Computed values

wurtzite zinc selenide (space group P6₃mc) / SevenNet-0 (machine-learned potential) / volume: 23.7 Å³ per atom; vs experiment: volume = 22.39 Å³/atom (diffraction)
FeSe (space group P4/nmm) / rev-vdW-DF2 (remark: doubtful: a missing or small moment may come from starting with too little spin, or none) / density of states within about 0.4 eV of the Fermi level: 0.801 states/eV per atom
Sb2SeTe2 (space group R3m), sheet, 2 layers / PBE+D3(BJ) / calculated band gap: 0.36 eV; vs experiment: bulk Sb2SeTe2 (alloy, R-3m): band gap = 0.38 eV (4.2 K, infrared transmission)
orthorhombic LaYAl₂O₆ (space group Imm2) / HSE03 / calculated widest gap near the Fermi level: 5.496 eV / calculated gap between filled and empty levels: 5.496 eV
FeTi2S4 (space group C2/m) / LDA / density of states within about 0.2 eV of the Fermi level: 0.517 states/eV per atom
trigonal Ga₃Al₅N₈ (space group P3m1), Si_Ga defect (site 1 of 3), dopant: Si, 16.7% / HSE06 (remark: doubtful) / net spin moment of the cell: 0.200 μB / largest spin moment on one atom: 0.058 μB
GaP (space group R-3m), In substituting for Ga, 1 in 26 / WC (remark: doubtful: it includes the strain energy of another functional's geometry) / substitution energy: 0.41 eV
rhombohedral SnCdTe₂ (space group R3̄m) / LDA / calculated band gap: 0.00 eV
tausonite (strontium titanate), Nb_Ti defect, 1 out of 8 / r2SCAN (remark: doubtful) / net spin moment of the cell: 0.329 μB / largest spin moment on one atom: 0.082 μB
γ-gallium selenide / HSE06@PBE / calculated band gap: 1.40 eV; vs experiment: band gap = 2.0 eV
WO3 (space group P4/nmm), neutral W interstitial, 32-atom cell / PBEsol (remark: doubtful: the moment doesn't fit the electron count, so bands are partly filled on this k-mesh) / net spin moment of the cell: 2.816 μB / largest spin moment on one atom: 1.899 μB
NaCl-type gallium nitride / PBEsol / lattice constant a: 4.223 Å / density: 7.386 g/cm³ / mean distance to the nearest neighbour: 2.111 Å / mean distance from Ga to its 6 nearest neighbours: 2.111 Å; vs experiment: GaN (zincblende, wurtzite): density = 6.1 g/cm³ (300 K)
tetragonal YInN₂ (space group P4/mmm), Ti_In defect, 1 out of 8 / PBE / substitution energy: -3.48 eV
rhombohedral TiNbRu₄Al₂ (space group R3̄m), (112̄0) slab, film 4.3 angstroms in thickness / r2SCAN / density of states within about 0.2 eV of the Fermi level: 0.795 states/eV per atom
antimony (Sb), thin film exposing the (0001) face, ~15 Å thick, outermost Sb replaced by Sn / PBEsol / mean distance to the nearest neighbour: 2.928 Å / height between the outermost atoms: 12.76 Å / distance from a replaced site to the nearest atom of the rest of the film: 2.904 Å
monoclinic SnGeF₄ (space group P2₁) / rVV10 (remark: doubtful) / electron effective mass: 0.79 electron masses